Computed values

According to PBEsol, monoclinic Al2NAs (Cm, monoclinic) (using the Ga2NAs cell parameters) has a computed band gap of 0.00 eV.

At the HSE06 level, trigonal CaTiO2Se (P3m1, trigonal) shows a computed band gap of 1.57 eV.

According to PBE+D3(BJ), hexagonal InAlN2 (P-6m2, hexagonal) has a computed band gap of 0.74 eV. Measurements on Al0.5In0.5N (alloy, wurtzite, P63mc) find an optical gap of 2.56 eV (film, sputtered on sapphire, degenerate n-type 10^20-10^21 cm-3, Burstein-Moss shifted).

At the rSCAN level, tetragonal GeSc2Te4 (I-4m2, tetragonal) shows a computed band gap of 0.45 eV.

At the WC level, CsCl-type RuSi shows a computed band gap of 0.00 eV. Measurements on RuSi (P213) find a band gap of 0.31 eV (activated resistivity).

According to HSE06, rhombohedral Ni3TeO6 (R3, rhombohedral) (FM state) has a computed band gap of 2.89 eV. When Ni3TeO6 (R3) is measured, the band gap is 2.6 eV (single crystal, optical transmittance).

According to LAK, zinc-blende AlAs (F-43m, cubic) ((001)-plane biaxial strain: -2%) has a computed band gap of 2.03 eV. In the lab, unstrained AlAs (F-43m) shows a band gap of 2.16 eV.

According to HSE06, 4H-SiC (P63mc, hexagonal) (ε = -2.4% along [0001], all other strain components zero) has a computed band gap of 3.20 eV. As measured, unstrained SiC (4H, P63mc) has a band gap of 3.26 eV (300 K).

According to HSE06@PBE, hexagonal Ga3PAs2 (P63mc, hexagonal) ((10-10)-plane biaxial strain: +0.8%) has a computed band gap of 1.48 eV.

At the HSE06@PBE level, tetragonal YTaO4 (P-4m2, tetragonal) shows a computed band gap of 4.37 eV. As measured, YTaO4 (phase not stated) has an optical gap of 5.1 eV (absorbance spectrum).

According to BLYP, orthorhombic Hf3ZrO8 (Amm2, orthorhombic) (uniaxial strain ∥ [001]: +2%) has a computed band gap of 4.30 eV.

According to LDA, trigonal MgZn7S8 (P3m1, trigonal) has a computed band gap of 2.49 eV.

At the r2SCAN level, orthorhombic Hf2NbTaSi4 (Pmmm, orthorhombic) (under 12 GPa) shows a computed band gap of 0.00 eV.

According to r2SCAN, L12 Zr3Al has a computed band gap of 0.00 eV. Experiment gives it a band gap of 0 eV (a metal, no gap).

At the HSE06 level, orthorhombic Ba3ZrTi2O9 (Pmm2, orthorhombic) (under 3 GPa) shows a computed band gap of 3.63 eV.

According to PBEsol, CaF2 (P4/mmm) has a computed band gap of 5.03 eV. When CaF2 (fluorite, Fm-3m) is measured, the band gap is 12.0 eV.

According to PBEsol, monoclinic Ta5MoC6 (C2/m, monoclinic) (under 20 GPa) has a computed band gap of 0.00 eV.

At the GW (G₀W₀@PBE) level, fluorite-type SiO2 shows a computed band gap of 3.35 eV. As measured, SiO2 (phase not stated) has a band gap of 9.0 eV (indirect).

At the HSE06@PBE level, triclinic SnGeSb4S8 (P1, triclinic) shows a computed band gap of 1.82 eV.

At the PBE level, ferroelectric LiTaO3 (R3c, rhombohedral) shows a computed band gap of 3.70 eV. Measurements on LiTaO3 (R3c) find a band gap of 4.8 eV (powder, UV-vis diffuse reflectance).

At the RPBE level, BaAl2ZrO6 (R32) shows a computed band gap of 3.05 eV.

At the r2SCAN level, layered alpha-LiAlO2 ((0001)-plane biaxial strain: +2.4%) shows a computed band gap of 6.67 eV.

At the r2SCAN level, TiNi4As2 (P42/mnm) (+3% uniaxial strain along [110]) shows a computed band gap of 0.00 eV.

According to GW (G₀W₀@PBE), tetragonal YSc2InN4 (P4mm, tetragonal) ((001)-plane biaxial strain: -2.25%) has a computed band gap of 1.23 eV.

According to TPSS, monoclinic Sr2HfRuO6 (C2/m, monoclinic) has a computed band gap of 0.00 eV.

According to HSEsol, orthorhombic In2GaAs3 (Imm2, orthorhombic) (using the In2GaP3 cell parameters) has a computed band gap of 0.95 eV.

According to GW (G₀W₀@LDA), trigonal Mo2S3Se (P3m1, trigonal) (ε = +3% along [1-100], all other strain components zero) (remark: doubtful) has a computed band gap of 1.05 eV. When Mo2S3Se (alloy, P63/mmc) is measured, the optical gap is 1.79 eV (1 layer, photoluminescence).

At the PBE+D3(BJ) level, BiSb3S2Te4 (Cm) (remark: doubtful: the gap is so narrow that the bands may be crossed or inverted) shows a computed band gap of 0.12 eV.

According to r2SCAN, orthorhombic TaRuRhCo (Pmmm, orthorhombic) (uniaxial strain ∥ [010]: -1.5%) has a computed band gap of 0.00 eV.

According to HSE03, HfZrSe4 (R-3m) (at 6 GPa) has a computed band gap of 0.00 eV.

According to LDA, hexagonal AgInSb2 (P-6m2, hexagonal) has a computed band gap of 0.00 eV.

At the AM05 level, orthorhombic CoNi3O4 (Cmmm, orthorhombic) (ε = +3% along [001], all other strain components zero) shows a computed band gap of 0.00 eV.